Calculated properties

At the DFT-PBEsol level, hcp Hf in P63/mmc shows an a of 3.157 Å, a c-axis lattice parameter of 4.988 Å, a ρ_calc of 13.77 g/cm³ and a ⟨dNN⟩ of 3.089 Å. Experimentally, Hf (P63/mmc) has a = 3.195, c = 5.051 Å and a density of 13.1 g/cm³ (hex).
At the DFT-PBEsol level, InGa2N2Sb in Imm2 (+1% biaxial strain in the (001) plane) shows an a of 3.217 Å, a lattice parameter b of 12.29 Å, a c-axis lattice parameter of 5.220 Å, a ρ_calc of 6.498 g/cm³, a ⟨dNN⟩ of 2.163 Å and a min. Ga–1NN distance of 1.915 Å.
According to DFT-PBE, Er3Co6Si2 in Im-3m has an a of 8.671 Å.
According to PBE+U, Li2AgVO3 in P4_2/mnm has an a of 8.478 Å and a c-axis lattice parameter of 4.535 Å.
At the DFT-r2SCAN level, HfZrO4 in Pc (ε_biax = +1% in the (010) plane) shows an a of 5.185 Å, a lattice parameter b of 5.158 Å, a c-axis lattice parameter of 5.366 Å, a ρ_calc of 7.828 g/cm³, a ⟨dNN⟩ of 2.078 Å and a min. Zr–1NN distance of 2.044 Å.
At the DFT-PBE level, Ho3Ni6Ge2 in Im-3m shows an a of 8.819 Å.
At the DFT-PBEsol level, CaZrSi2 in Amm2 (ε_biax = +1% in the (001) plane) shows an a of 3.761 Å, a lattice parameter b of 4.091 Å, a c-axis lattice parameter of 10.28 Å, a ρ_calc of 3.938 g/cm³, a ⟨dNN⟩ of 2.635 Å and a min. Zr–1NN distance of 2.831 Å.
According to DFT-PBEsol, Hf3ZrN4 in Cmmm (ε_biax = -0.75% in the (001) plane) has an a of 6.326 Å, a lattice parameter b of 8.948 Å, a c-axis lattice parameter of 3.204 Å, a ρ_calc of 12.50 g/cm³, a ⟨dNN⟩ of 2.226 Å and a min. N–1NN distance of 2.208 Å.
According to PBE+U, KNi2F5 in Imma has an a of 6.094 Å, a lattice parameter b of 7.325 Å and a c-axis lattice parameter of 10.57 Å.
At the DFT-r2SCAN level, Be5Sc in P6/mmm (ε_biax = -1.5% in the (0001) plane) shows an a of 4.469 Å, a c-axis lattice parameter of 3.532 Å, a ρ_calc of 2.447 g/cm³, a ⟨dNN⟩ of 2.253 Å, a min. Be–1NN distance of 2.187 Å and a longest Be bond length in the first coordination shell of 2.234 Å. Experimentally, unstrained Be5Sc (CaCu5 type, P6/mmm) has a = 4.55, c = 3.5 Å. Experimentally, unstrained Be5Sc (P6/mmm) has a density of 2.381 g/cm³ (X-ray density).
At the DFT-PBEsol level, In3GaN4 in Pm shows an a of 8.169 Å, a lattice parameter b of 3.436 Å, a c-axis lattice parameter of 8.212 Å, a ρ_calc of 6.791 g/cm³, a ⟨dNN⟩ of 2.061 Å and an angle β between the conventional lattice vectors a and c of 93.99 °.
According to DFT-PBEsol, Pt3NiSi4 in Pm (ε_biax = -2% in the (001) plane) has an a of 5.352 Å, a lattice parameter b of 3.456 Å, a c-axis lattice parameter of 6.001 Å, a ρ_calc of 11.31 g/cm³, a ⟨dNN⟩ of 2.367 Å and a min. Ni–1NN distance of 2.335 Å.
At the DFT-PBEsol level, HfTiN in Pmn2_1 shows an a of 3.119 Å, a lattice parameter b of 5.140 Å, a c-axis lattice parameter of 5.072 Å, a ρ_calc of 9.818 g/cm³ and a ⟨dNN⟩ of 2.123 Å.
At the DFT-PBEsol level, NaBSe2 in Cm (P = 5 GPa) shows an a of 8.030 Å, a lattice parameter b of 3.258 Å, a c-axis lattice parameter of 6.229 Å, a ρ_calc of 4.144 g/cm³, a ⟨dNN⟩ of 2.118 Å and an avg. NN distance at the Na site (7 neighbors) of 2.880 Å.
According to DFT-PBE, Zn5SSe3Te in Imm2 (ε_biax = -0.8% in the (001) plane) has an a of 4.052 Å, a lattice parameter b of 4.052 Å, a c-axis lattice parameter of 28.98 Å, a ρ_calc of 5.049 g/cm³, a ⟨dNN⟩ of 2.471 Å and a min. Se–1NN distance of 2.480 Å.
At the PBE+D3(BJ) level, In3GaSe3S in P3m1 (ε_biax = -1% in the (0001) plane) shows an a of 3.881 Å, a c-axis lattice parameter of 16.50 Å, a ρ_calc of 5.269 g/cm³, a ⟨dNN⟩ of 2.574 Å, a min. S–1NN distance of 2.533 Å and a longest S bond length in the first coordination shell of 2.533 Å.
At the PBE+U level, Rb3CdNi2F9 in P4/mmm shows an a of 4.284 Å and a c-axis lattice parameter of 12.73 Å.
At the DFT-r2SCAN level, alpha-LiH2N in I-4 shows an a of 4.938 Å, a c-axis lattice parameter of 10.27 Å, a ρ_calc of 1.219 g/cm³, a ⟨dNN⟩ of 1.283 Å, a min. H–1NN distance of 1.018 Å and a longest H bond length in the first coordination shell of 1.021 Å. Measurements on it find a = 5.016, c = 10.22 Å (tetragonal) and a density of 1.178 g/cm³ (tetragonal).
According to PBE+D3(BJ), CdI2-type MgI2 in P-3m1 (-2% biaxial strain in the (0001) plane) has an a of 4.039 Å, a c-axis lattice parameter of 6.902 Å, a ρ_calc of 4.737 g/cm³, a ⟨dNN⟩ of 2.889 Å, a min. I–1NN distance of 2.889 Å and a longest I bond length in the first coordination shell of 2.889 Å. As measured, unstrained MgI2 (CdI2 type, P-3m1) has a = 4.14, c = 6.9 Å. As measured, unstrained MgI2 (P-3m1) has a density of 4.43 g/cm³ (298 K).
According to DFT-PBE, NiCuAl in Cm (-2.4% [001] uniaxial strain) has an a of 10.96 Å, a lattice parameter b of 2.712 Å, a c-axis lattice parameter of 5.078 Å, a ρ_calc of 6.731 g/cm³, a ⟨dNN⟩ of 2.474 Å and a min. Ni–1NN distance of 2.455 Å.
At the DFT-PBEsol level, LuNi2B2C in I4/mmm (ε_biax = +1.2% in the (110) plane) shows an a of 3.441 Å, a c-axis lattice parameter of 10.60 Å, a ρ_calc of 8.631 g/cm³, a ⟨dNN⟩ of 1.841 Å, a min. C–1NN distance of 1.498 Å and a longest C bond length in the first coordination shell of 1.498 Å. Experiment gives unstrained LuNi2B2C (I4/mmm) a = 3.464, c = 10.631 Å (diffraction).
According to DFT-PBEsol, VMoN2 in P-6m2 (-1% biaxial strain in the (0001) plane) has an a of 2.751 Å, a c-axis lattice parameter of 10.95 Å, a ρ_calc of 8.088 g/cm³, a ⟨dNN⟩ of 2.079 Å, a min. N–1NN distance of 2.038 Å and a longest N bond length in the first coordination shell of 2.155 Å.
At the DFT-PBE level, SnGe7 in Cm shows an a of 13.78 Å, a lattice parameter b of 4.155 Å, a c-axis lattice parameter of 7.211 Å, a ρ_calc of 5.124 g/cm³, a ⟨dNN⟩ of 2.514 Å and an angle β between the conventional lattice vectors a and c of 99.97 °.
According to DFT-PBEsol, Zn3TeO6 in R3 (-1.2% biaxial strain in the (0001) plane) has an a of 5.142 Å, a c-axis lattice parameter of 13.95 Å, a ρ_calc of 6.547 g/cm³, a ⟨dNN⟩ of 1.961 Å, a min. Te–1NN distance of 1.934 Å and a longest Te bond length in the first coordination shell of 1.961 Å.